rhombohedral ordered MnS₀.₂₅Te₀.₇₅ [#160], lattice parameters set to Zn₄STe₃ values | DFT-LDA | density of states within about 0.2 eV of the Fermi level: 0.838 states/eV per atom | spin polarisation near the Fermi level: -40.50 % | largest spin moment on one atom: 4.332 μB
orthorhombic B₄PAsSb₂ [#38] | PET-OMAD-S (machine-learned potential) (remark: without LO-TO splitting) | highest zone-center phonon frequency: 688 cm⁻¹
rhombohedral Sn₂Ge₂STe₃ [#160] | LAK (remark: doubtful: it includes the strain energy of another functional's geometry) | formation energy: -0.09 eV per atom
Ta4Nb3 [P6/mmm], -1.2% biaxial strain in the (0001) plane | r2SCAN-L (remark: doubtful) | energy relative to the unstrained cell: 4.854 meV/atom
EuMnCoP2 [I-4m2] | DFT (PBEsol) (remark: without LO-TO splitting) | highest zone-center phonon frequency: 435 cm⁻¹
triclinic Na₂LiInBr₂Cl₄ [#1], -0.8% strain applied along the [100] axis | r2SCAN meta-GGA | longest distance from Br to its first shell of neighbours: 3.074 Å | mean transverse strain: 0.234 %
CaBiTe3 [C2/m] | DFT (PBEsol) | lowest optical phonon at the zone centre (negative if imaginary): 28.66 cm⁻¹
WRu3 [P4/mmm] | r2SCAN meta-GGA | formation energy: 0.12 eV per atom
monoclinic Bi₃AsS₂Se₄ [#8] | MACE-MPA-0+D3(BJ) (machine-learned potential) | lowest optical phonon at the zone centre (negative if imaginary): -25.49 cm⁻¹
sanmartinite (zinc tungstate), +2.4% strain applied along the [001] axis | r2SCAN meta-GGA | lattice constant a: 4.639 Å | lattice constant b: 5.675 Å | lattice constant c: 5.030 Å | density: 7.855 g/cm³ | mean distance to the nearest neighbour: 1.872 Å | shortest distance from W to its first shell of neighbours: 1.789 Å [measured: ZnWO4 (P2/c): a = 4.689 Å (single crystal, 293 K, single-crystal X-ray diffraction, on the paper's own axes); unstrained ZnWO4 (P2/c): density 7.8 g/cm³ (experimental density)]
rhombohedral strontium palladium bromide SrPdBr₆ [#148] | N12 (remark: doubtful) | static dielectric constant: 10.6
AgAl [Pm] | DFT-LDA | density of states within about 0.2 eV of the Fermi level: 0.268 states/eV per atom
hcp Ru [P63/mmc] | vdW-DF3-opt1 | density of states within about 0.2 eV of the Fermi level: 0.813 states/eV per atom | mean Fermi velocity: 6.484 10⁵ m/s
tetragonal calcium ruthenium iridium arsenide CaRuIrAs₂ [#119] | HISS | computed band gap: 0.00 eV
tetragonal Mg-Pd-Au compound MgPdAu₆ [#139] | DFT (PBEsol) | computed band gap: 0.00 eV
tetragonal Hg-Cu compound Hg₃Cu [#139] | DFT (PBEsol) (remark: doubtful) | mean Fermi velocity: 10.16 10⁵ m/s
AlIn3S4Se2 [Cm] | r2SCAN meta-GGA (remark: doubtful) | hole mass (harmonic mean over directions): 0.937 m_e
IrIn6 [P4/mmm], at 3 GPa | r2SCAN meta-GGA | lattice constant a: 4.540 Å | lattice constant c: 7.813 Å | density: 9.087 g/cm³ | mean distance to the nearest neighbour: 2.874 Å | shortest distance from In to its first shell of neighbours: 2.740 Å | longest distance from In to its first shell of neighbours: 3.284 Å
rhombohedral Zr₃TaC₂N₂ [#166] | HSE06 hybrid DFT | formation energy: -1.41 eV per atom
monoclinic Mg₆S₅Se [#12] | PET-MAD-S 1.6 (machine-learned potential) | bulk modulus: 77 GPa
trigonal Co-Cu-In compound CoCu₂In₂ [#156], at 8 GPa | DFT (PBEsol) | density of states within about 0.2 eV of the Fermi level: 0.696 states/eV per atom | spin polarisation near the Fermi level: -13.14 %
Pt2AuCu3 [P4/mmm] | HSE06 hybrid DFT (remark: without LO-TO splitting) | highest zone-center phonon frequency: 207 cm⁻¹
orthorhombic BaAlInSe₂Te₂ [#40] | WC (remark: doubtful: it includes the strain energy of another functional's geometry) | energy of mixing from BaAl2Se2Te2 and BaIn2Se2Te2 in the Cccm structure: 3.349 meV/atom
SrAgO2 [Cmmm] | MACE-MPA-0 (machine-learned potential) | formation energy: -1.57 eV per atom